Simulation summary

Compound, Space group, System, Method, Remark, Result, lab value
ordered CdS0.5Se0.5, P-4m2, -, PET-MAD-S 1.6 (machine-learned potential), -, energy of formation -0.79 eV per atom, -
Hf2Pt3, I4/mmm, -, HSE, -, volume 17.6 Å³ per atom, -
B2 RhAl, Pm-3m, -2% [110] uniaxial strain, GGA-PBEsol, -, "density of states within about 0.2 eV of the Fermi level 0.309 states/eV per atom; mean Fermi velocity 5.261 10⁵ m/s; energy relative to the unstrained cell 4.680 meV/atom; uniaxial stress, positive in tension -5.528 GPa", -
NiSnF6, R-3, at 2.5 GPa, r2SCAN+rVV10, -, volume 11.7 Å³ per atom, NiSnF6 (R-3) at ambient pressure: volume 13.18 Å³/atom (diffraction)
InGeO3, P-31m, -, LDA, -, mean electron mass 0.24 electron masses, -
ordered In0.5Ga0.5As0.25Sb0.75, Cm, at 3 GPa, GGA-PBEsol, -, volume 28.4 Å³ per atom, -
Nb3Zn, Pm-3m, -, PBEsol+DMFT, -, largest lasting moment of a d shell in the paramagnet 0.179 μB; largest instantaneous moment of a d shell 1.755 μB; mass enhancement of the quasiparticles 1.150, -
φ-AgIn2, I4/mcm, -, PET-MAD-S 1.6 (machine-learned potential), -, volume 22.5 Å³ per atom, volume 22.17 Å³/atom (diffraction)
Rh2Ni3, I4/mmm, -, PET-OMat-S (machine-learned potential), -, volume 12.2 Å³ per atom, -
Pd3CuGa2, P4/mmm, -, LDA, -, energy of formation -0.52 eV per atom, -
CsPbInCl6, P312, -0.8% uniaxial strain along [11-20], r²SCAN, -, "energy relative to the unstrained cell 0.052 meV/atom; uniaxial stress, positive in tension -0.056 GPa", -
Y3GaAl2N6, P3m1, -, GGA-PBEsol, -, bulk modulus 137 GPa, -
CaY2Al9, R-3m, -, SevenNet-l3i5 (machine-learned potential), -, bulk modulus 67 GPa, -
NbAuB, P-62m, -, GGA-PBEsol, -, density of states within about 0.2 eV of the Fermi level 0.712 states/eV per atom; shear modulus (Hill average) 94.51 GPa; Young's modulus (Hill average) 250.7 GPa; elastic constant C11 358.8 GPa; elastic constant C12 184.8 GPa; elastic constant C13 196.2 GPa, -
GaBP2, P3m1, -, r²SCAN, -, mean electron mass 0.31 electron masses, -
AgAu2PS4, I-42m, -, rMGGAC, -, mean electron mass 0.19 electron masses, -
CrLi8, I4/mmm, -, r²SCAN, -, energy of formation 0.10 eV per atom, -
As2Te3, C2/m, -, r2SCAN+D3(BJ), -, volume 28.2 Å³ per atom, -
LiAgZn2, Fm-3m, -, AM05, -, density of states within about 0.2 eV of the Fermi level 0.247 states/eV per atom; mean Fermi velocity 12.84 10⁵ m/s, -
Tl2BaSn2Te4, C2/m, -, GGA-PBEsol, doubtful, mean electronic relative permittivity 17.89; long-wavelength refractive index (mean over directions) 4.229, -
MoSi2-type Au2Al, I4/mmm, +0.8% uniaxial strain along [110], r²SCAN, -, mean transverse strain -0.274 %, -
LaSc3O6, R3, -, GGA-PBEsol, -, static permittivity 23.7, -
cubic Hf3N4, -, +3% [110] uniaxial strain, r²SCAN, without LO-TO splitting, top optical phonon 702 cm⁻¹, -
ZrAuCd2, P4/mmm, -, OFR2, -, volume 19.7 Å³ per atom, -